Computed values

Ta-Nb-Cu-Al compound TaNbCu₃Al₃ (space group P4mm), -1.5% biaxial strain parallel to (001) | mBEEF | atomic volume: 14.3 Å³ per atom
Mg-Rh-Zn compound MgRhZn (space group Amm2), +2% biaxial strain parallel to (100) | PET-OMAD-S (machine-learned potential) | atomic volume: 14.8 Å³ per atom
In2AlGaS4 (space group Cm) | DFT-r2SCAN | atomic volume: 24.0 Å³ per atom
zircon-type lutetium vanadate (space group I4₁/amd) | DFT-PBEsol | atomic volume: 12.7 Å³ per atom [measured: volume 12.80 Å³/atom (298 K, diffraction)]
B3 beryllium sulphide, uniaxial strain ε = -2% along [110] | DFT-r2SCAN | atomic volume: 14.3 Å³ per atom
V2Pd (space group Fmmm) | DFT-PBEsol | atomic volume: 13.5 Å³ per atom
As1 Ge1 Na1 (space group R3m) | MS1 | atomic volume: 23.7 Å³ per atom
beryllium mercury selenide (BeHg₄Se₅) (space group I4̄) | DFT-r2SCAN | atomic volume: 26.4 Å³ per atom
Sc-Pd-Ag compound ScPdAg (space group P6₃/mmc) | DFT-r2SCAN | atomic volume: 17.7 Å³ per atom
Hf-Zr-Ti-Al compound HfZr₂Ti₃Al₆ (space group C2/m) | rMS-RPBEl | atomic volume: 17.8 Å³ per atom
magnesium hafnium carbide (MgHf₃C₄) (space group Pm3̄m) | DFT-PBEsol | atomic volume: 12.2 Å³ per atom
indium aluminum nitride (InAl₂N₃) (space group Imm2), +1% biaxial strain parallel to (010) | PET-MAD-S 1.6 (machine-learned potential) | atomic volume: 12.1 Å³ per atom
Nb4Mo3Pt (space group Pmmm) | DFT-PBEsol | atomic volume: 16.3 Å³ per atom
alpha-silver aluminum oxide | B1WC | atomic volume: 10.8 Å³ per atom [measured: AgAlO2 (P63/mmc): volume 11.09 Å³/atom (diffraction)]
Ag1 Cd1 Cu1 Ge1 S2 Te2 (space group C2) | PET-OMat-S (machine-learned potential) | atomic volume: 26.3 Å³ per atom
As2 In3 N1 (space group Cmc2₁) | MACE-MPA-0 (machine-learned potential) | atomic volume: 23.9 Å³ per atom
palladium(IV) fluoride (PdF₄) (space group I4₁md) | DFT-PBEsol | atomic volume: 12.8 Å³ per atom [measured: PdF4 (Fdd2): volume 12.57 Å³/atom (diffraction)]
Al2 Ga1 In1 N6 Sc2 (space group Pm) | DFT-r2SCAN | atomic volume: 10.2 Å³ per atom
Y-Mo compound YMo₅ (space group P4/mmm) | TPSS | atomic volume: 17.3 Å³ per atom
rubidium silver telluride (RbAg₃Te₂) (space group P3̄m1), -0.8% biaxial strain parallel to (0001) | DFT-r2SCAN | atomic volume: 36.5 Å³ per atom [measured: unstrained RbAg3Te2 (C2/m): volume 28.47 Å³/atom (diffraction)]
Cd1 F1 O2 Sb1 (space group P2₁/m), +1% biaxial strain parallel to (100) | rVV10 | atomic volume: 16.1 Å³ per atom
Ca-Cu-Al compound CaCuAl (space group P4/nmm) | r²SCAN+SOC | atomic volume: 20.7 Å³ per atom
BaBe2N2 (space group I4/mcm) | DFT (LDA) | atomic volume: 12.9 Å³ per atom
Ta4W (space group R-3m) | DFT-r2SCAN | atomic volume: 17.5 Å³ per atom